* GeNi4O7 (P63): PBE+U formation energy from the elements -1.33 eV/atom
* hcp Fe (P63/mmc), +1.5% biaxial strain in the (0001) plane: r2SCAN+rVV10 lowest q = 0 optical phonon frequency ν_opt (minus sign if imaginary) 242.5 cm^-1
* La2Y2Si3 (P-6m2): PET-OMAD-S (machine-learned potential) formation energy from the elements -0.38 eV/atom
* SrCaMn2O5 (Pmmm): PBEsol formation energy from the elements -2.31 eV/atom
* CsAuC2N2 (R-3): MACE-MPA-0 (machine-learned potential) lowest q = 0 optical phonon frequency ν_opt (minus sign if imaginary) 19.58 cm^-1
* ordered Rb0.5Li0.5TaO3 (Fm-3m), at 10 GPa: PBEsol (remark: doubtful) directional harmonic mean hole mass ⟨1/mh*⟩⁻¹ 1.466 mₑ
* Pb5SeTe4 (C2/m): PET-OMat-S (machine-learned potential) formation energy from the elements -0.44 eV/atom
* CeMg2Si2-type BaPd2As2: PBEsol lattice constant a 4.331 Å, lattice parameter c 5.601 Å, theoretical density 7.902 g/cm3, mean NN distance 2.721 Å [experiment: a = 4.344, c = 5.754 Å (CeMg2Si2-type, primitive tetragonal, powder XRD)]
* B2 TiFe, at 4 GPa: PBE V/N 12.6 Å³/atom [experiment: TiFe (Pm-3m) at ambient pressure: volume 13.18 Å³/atom (diffraction)]
* ordered In0.25Ga0.75Sb (Pm), -3% strain applied along the [001] axis: PBE energy relative to the unstrained structure 5.860 meV/atom, uniaxial stress (+ tensile, − compressive) -1.971 GPa
* CdI2-type SnSe2: PBE+D3(BJ) calculated E_gap 0.32 eV [experiment: band gap 1.21 eV (1T layered hexagonal (trigonal), 77.6 K, scanning tunneling spectroscopy)]
* Mg2Cu3O5 (Imm2): TPSS (remark: doubtful: it includes the strain energy of another functional's geometry) formation energy from the elements -1.25 eV/atom
* alpha-Co (P6_3/mmc): PBE V/N 10.9 Å³/atom [experiment: volume 11.07 Å³/atom (diffraction)]
* MnFe2Ni9 (Cmmm), (001) plane strained biaxially by -0.8%: PBEsol magnetic moment 1.20 μB per atom
* MgIn3 (P4/mmm), initial structure: P4/mmm: PBE (remark: doubtful) Fermi-surface average of vF 9.136 10⁵ m/s
* CoNi3GeSi3 (Pm), at 3 GPa: PBEsol maximum first-shell Ge–neighbour separation r_max 2.641 Å, dilatation ΔV/V -1.560 %